Computed values

Crystal & Space group & System & experiment & Functional & Remark & Result \\
\hline
cubic WAl$_{12}$ & Im$\bar{3}$ & - & - & WC & - & N(E) within ~0.4 eV of E$_{F}$ 0.316 states/eV per atom \\
orthorhombic Fe$_{2}$PtNi$_{9}$ & Cmmm & +0.8% strain applied along the [100] axis & - & EAM (force field) & - & strain-induced change in total energy 0.432 meV atom⁻¹; axial stress under uniaxial loading (tensile positive) 1.528 GPa \\
InSbSe3 & R3m & - & - & PET-OMAD-S (machine-learned potential) & - & cell volume per atom 24.3 Å³ per atom \\
monoclinic W$_{3}$GeSi$_{5}$ & Cm & - & - & PET-OMAD-S (machine-learned potential) & - & cell volume per atom 13.6 Å³ per atom \\
TaW3Se5Te3 & Pm & -1.5% uniaxial strain along [100] & - & PBE+D3(BJ) & doubtful & N(E) within ~0.4 eV of E$_{F}$ 0.302 states/eV per atom \\
rhombohedral K$_{4}$CdP$_{2}$ & R$\bar{3}$m & - & - & GGA-PBE & - & calculated band gap 1.04 eV \\
monoclinic ordered Sn$_{0.4}$Si$_{0.6}$C & Cm & +2.4% strain applied along the [010] axis & - & MACE-MPA-0 (machine-learned potential) & - & strain-induced change in total energy 5.925 meV atom⁻¹; axial stress under uniaxial loading (tensile positive) 6.186 GPa \\
Pt8Ge3Si5 & Cm & on the lattice of Ni8Ge3Si5 & - & GGA-PBEsol & - & N(E) within ~0.4 eV of E$_{F}$ 0.206 states/eV per atom \\
cubic TaC & Fm$\bar{3}$m & lattice fixed to that of VC & unstrained TaC (B1, Fm-3m): shear modulus = 220 GPa (300 K); unstrained TaC (face centered cubic, Fm-3m): Poisson's ratio = 0.24; unstrained TaC (face-centered cubic, Fm-3m): Young's modulus = 537 GPa & PET-OMat-S (machine-learned potential) & - & VRH shear modulus G 268.7 GPa; isotropic Young's modulus in the Voigt–Reuss–Hill (VRH) scheme 725.0 GPa; C$_{11}$ 1675 GPa; C$_{12}$ 364.2 GPa; C$_{44}$ 133.0 GPa; Poisson's ratio (Voigt–Reuss–Hill average) 0.349 \\
triclinic AgGeF$_{6}$ & P$\bar{1}$ & - & - & DFT-LDA & doubtful & N(E) within ~0.2 eV of E$_{F}$ 1.050 states/eV per atom; VRH shear modulus G 11.02 GPa; isotropic Young's modulus in the Voigt–Reuss–Hill (VRH) scheme 31.06 GPa; Poisson's ratio (Voigt–Reuss–Hill average) 0.409; speed of sound (longitudinal, polycrystalline) 3.698 km s⁻¹; aggregate shear-wave velocity V$_{S}$ 1.451 km s⁻¹ \\
orthorhombic ordered Sn$_{0.5}$Si$_{0.5}$O$_{2}$ & Cmmm & - & - & PW91 & - & cell volume per atom 10.4 Å³ per atom \\
orthorhombic BaI2 & Pnma & - & - & GGA-PBE & - & wavenumber of the lowest-lying optical phonon at the Brillouin zone centre (negative if imaginary) 17.11 1/cm; orientationally averaged electronic relative permittivity ε$_{r}$,∞ 4.213 \\
monoclinic HfCo$_{2}$PtSi$_{4}$ & Pm & - & - & SevenNet-0 (machine-learned potential) & - & E$_{form}$ -0.55 eV per atom \\
cubic K$_{2}$TeCl$_{6}$ & - & - & - & GGA-PBE & - & electron effective mass m* 0.62 m_e \\
BaF$_6$Sn & R-3 & (0001) in-plane biaxial strain of +1.5% & - & GGA-PBEsol & - & electron effective mass m* 0.62 m_e \\
wurtzite InN & P63mc & - & bulk modulus = 126 GPa (powder) & r²SCAN & - & bulk modulus B 136 GPa \\
ZrGeSi4N8 & Pm & - & - & GLLB-SC & - & calculated minimum vertical band gap 4.497 eV \\
orthorhombic TiNbGe$_{2}$ & Cmmm & - & - & GGA-PBEsol & - & cell volume per atom 16.0 Å³ per atom \\
hcp Rh & P63/mmc & - & - & PET-MAD-S 1.6 (machine-learned potential) & without LO-TO splitting & highest phonon wavenumber at q = 0 (without LO–TO splitting) 236 1/cm \\
SrC$_{2}$-II & - & -2% strain applied along the [001] axis & - & PBE0@PBE & - & calculated minimum vertical band gap 4.626 eV \\
Li2PNO2 & Cmc21 & +1% biaxial strain in the (010) plane & - & r²SCAN & - & wavenumber of the lowest-lying optical phonon at the Brillouin zone centre (negative if imaginary) 200.1 1/cm; orientationally averaged electronic relative permittivity ε$_{r}$,∞ 2.845; n$_{∞}$ (orientational average) 1.687 \\
rhombohedral In$_{2}$Al$_{3}$As$_{4}$Sb & R3m & - & - & LAK & - & calculated band gap 1.19 eV \\
B1 PbTe & - & - & band gap = 0.31 eV (rock salt, 300 K) & PBE0@PBE & - & calculated band gap 1.59 eV \\
Pb2HfTiO6 & P4/mmm & - & - & GGA-PBEsol & - & hole conductivity effective mass (directional harmonic mean) 0.430 m_e; VRH shear modulus G 95.07 GPa; isotropic Young's modulus in the Voigt–Reuss–Hill (VRH) scheme 243.5 GPa; C$_{11}$ 310.5 GPa; C$_{12}$ 139.2 GPa \\